Simulation summary

[GAM] orthorhombic ordered Ge0.5Si0.5O2 (Cmmm, no. 65), -1% biaxial strain parallel to (001): energy relative to the unstrained cell = 2.266 meV/atom, mean in-plane stress, positive in tension = -3.479 GPa
[DFT-PBEsol] rhombohedral HgCd4SSe4 (R3m, no. 160): volume = 27.6 Å³/atom
[DFT-HSE06] hexagonal ScCsS2 (P63/mmc, no. 194), at 1.5 GPa: calculated band gap = 2.60 eV
[r²SCAN+D3(BJ)] In2AlAs2Sb (I-4m2), at 6 GPa: calculated band gap = 0.96 eV
[DFT-PBEsol] orthorhombic In4NP2Bi (Pmm2, no. 25): volume = 25.1 Å³/atom
[DFT-HSE06] rhombohedral Ga7N5As2 (R3m, no. 160): calculated band gap = 0.00 eV
[DFT-PBEsol] SrTi2Ir3 (P4/mmm), on the lattice of LaTi2Ir3 (remark: without LO-TO splitting): highest zone-center phonon frequency = 329 cm-1
[GAM] orthorhombic ordered Hf0.5Ti0.5S2 (Pmn21, no. 31) (remark: doubtful: it includes the strain energy of another functional's geometry): formation energy = -0.89 eV/atom
[PET-MAD-S 1.6 (machine-learned potential)] trigonal HgSnS2 (P3m1, no. 156) (remark: without LO-TO splitting): highest zone-center phonon frequency = 358 cm-1
[DFT (LDA)] hexagonal Ni2La2GeSi (P-6m2, no. 187): elastic constant C33 = 144.1 GPa, elastic constant C44 = 35.42 GPa, Poisson's ratio (Hill average) = 0.368, longitudinal speed of sound in a polycrystal = 4.561 km/s, transverse speed of sound in a polycrystal = 2.087 km/s, elastic Debye temperature = 259.1 K
[r²SCAN+rVV10] orthorhombic ordered Ge0.3Si0.7 (Imm2, no. 44), +1% [010] uniaxial strain: energy relative to the unstrained cell = 1.049 meV/atom, uniaxial stress, positive in tension = 1.615 GPa
[GW (G0W0 from HSE06)] hexagonal ordered MoSe1.5Te0.5 (P-6m2, no. 187): calculated smallest direct gap = 1.103 eV; vs measured: MoSe1.5Te0.5 (alloy, P63/mmc): optical gap 1.42 eV (1 layer, photoluminescence peak)
[DFT-PBEsol] Sc4In3N7 (R3m), -1.5% uniaxial strain along [0001] (remark: without LO-TO splitting): highest zone-center phonon frequency = 628 cm-1
[r²SCAN+D4] BaSr3H4N4 (Imm2): static dielectric constant = 13.3
[MACE-MPA-0 (machine-learned potential)] rhombohedral Ag3Cu2Sr (R3m, no. 160) (remark: doubtful: the cell and its end members may not have kept one structure): energy of mixing from SrAg5 and SrCu5 in the F-43m structure = 94.37 meV/atom
[non-SCC DFTB (tight binding)] 27R-SiC (R3m, no. 160), +1.5% [1-100] uniaxial strain (remark: without LO-TO splitting): highest zone-center phonon frequency = 793 cm-1; vs measured: unstrained SiC (3-layer polytype, F-43m): highest zone-centre phonon 795 cm⁻¹ (Raman)
[HSE12s] GaBP2 (P3m1), +1.5% biaxial strain in the (0001) plane: calculated smallest direct gap = 1.072 eV
[DD-r²SCANH] orthorhombic BaSi2 (Pnma, no. 62), +1% [001] uniaxial strain: calculated band gap = 1.41 eV; vs measured: unstrained BaSi2 (Pnma): band gap 1.24 eV (diffuse reflectance)
[DFT-r2SCAN] trigonal Rh9V2Hf (P-3m1, no. 164), under biaxial strain of +1.6% in the (0001) plane, other dimensions fixed (remark: without LO-TO splitting): highest zone-center phonon frequency = 248 cm-1
[DFT-r2SCAN] 6H-ZnS, at 4.5 GPa (remark: without LO-TO splitting): highest zone-center phonon frequency = 364 cm-1; vs measured: ZnS (F-43m) at ambient pressure: highest zone-centre phonon 276.9 cm⁻¹ (inelastic neutron scattering at room temperature)
[DFT-HSE06] tetragonal AlZn2NaO4 (I-42m, no. 121): formation energy = -2.09 eV/atom
[rSCAN] orthorhombic Li5NBr2 (Immm, no. 71): calculated smallest direct gap = 2.820 eV
[DFT-PBEsol] orthorhombic SnTi3O8 (Immm, no. 71) (remark: doubtful: the cell and its end members may not have kept one structure): energy of mixing from SnO2 and TiO2 in the P42/mnm structure = 28.56 meV/atom
[BEEF-vdW] BaSrCa2Au4Ag4 (C2/m): density of states within about 0.4 eV of the Fermi level = 0.352 states/eV per atom